PBEsol predicts that HfNi2Si2 (I4/mmm) has an intrinsic resistivity at 300 K of 11.9 micro-ohm cm.

r2SCAN gives Cu2LiPd (#123) an intrinsic resistivity at 300 K of 3.5 micro-ohm cm.

PBEsol gives GePd2Ra (#59) an intrinsic resistivity at 300 K of 24.1 micro-ohm cm.

PBEsol gives Cl2PSc2 (#164) an intrinsic resistivity at 300 K of 25.4 micro-ohm cm.

r2SCAN gives Al3MgRh4 (#229) an intrinsic resistivity at 300 K of 2.7 micro-ohm cm.

PBEsol gives TiRuP (P-62m) an intrinsic resistivity at 300 K of 213.6 micro-ohm cm.

r2SCAN predicts that HoBeSi (P63/mmc) has an intrinsic resistivity at 300 K of 16.5 micro-ohm cm.

r2SCAN gives Li3IrPd2 (P-6m2) an intrinsic resistivity at 300 K of 5.8 micro-ohm cm.

PBEsol gives ThCo2B2 (I4/mmm) an intrinsic resistivity at 300 K of 11.2 micro-ohm cm.

PBEsol predicts that ThCr2Si2-type BaRu2As2 (I4/mmm) has an intrinsic resistivity at 300 K of 26.2 micro-ohm cm. As measured, it has a resistivity of 170 μΩ cm (polycrystal, 310 K, DC four-probe).

r2SCAN gives palladium hydride (#160) an intrinsic resistivity at 300 K of 29.5 micro-ohm cm.

PBEsol predicts that BCY (#63) has an intrinsic resistivity at 300 K of 23.9 micro-ohm cm.

r2SCAN predicts that La2RhSn4 (#38) has an intrinsic resistivity at 300 K of 82.2 micro-ohm cm.

r2SCAN predicts that IrLiMgZn (#216) has an intrinsic resistivity at 300 K of 6.3 micro-ohm cm.

PBEsol predicts that AsLi6Si (#123) has an intrinsic resistivity at 300 K of 19.9 micro-ohm cm.

r2SCAN predicts that CFLaY (#164) has an intrinsic resistivity at 300 K of 201.3 micro-ohm cm.

PBEsol predicts that BBe7Os2Si2 (#160) has an intrinsic resistivity at 300 K of 58.8 micro-ohm cm.

r2SCAN gives BeCuIrPt (#129) an intrinsic resistivity at 300 K of 10.6 micro-ohm cm.

PBEsol gives Al2LiNi (#225) an intrinsic resistivity at 300 K of 4.9 micro-ohm cm.

PBEsol predicts that AlNi2Si3 (#115) has an intrinsic resistivity at 300 K of 5.9 micro-ohm cm.

r2SCAN predicts that AgAuNa4 (#124) has an intrinsic resistivity at 300 K of 5.1 micro-ohm cm.

r2SCAN predicts that B2 ScRh (Pm-3m) has an intrinsic resistivity at 300 K of 3.6 micro-ohm cm.

r2SCAN predicts that L12 ytterbium trialuminide has an intrinsic resistivity at 300 K of 9.8 micro-ohm cm.

r2SCAN gives TiP-type hafnium phosphide (#194) an intrinsic resistivity at 300 K of 28.2 micro-ohm cm.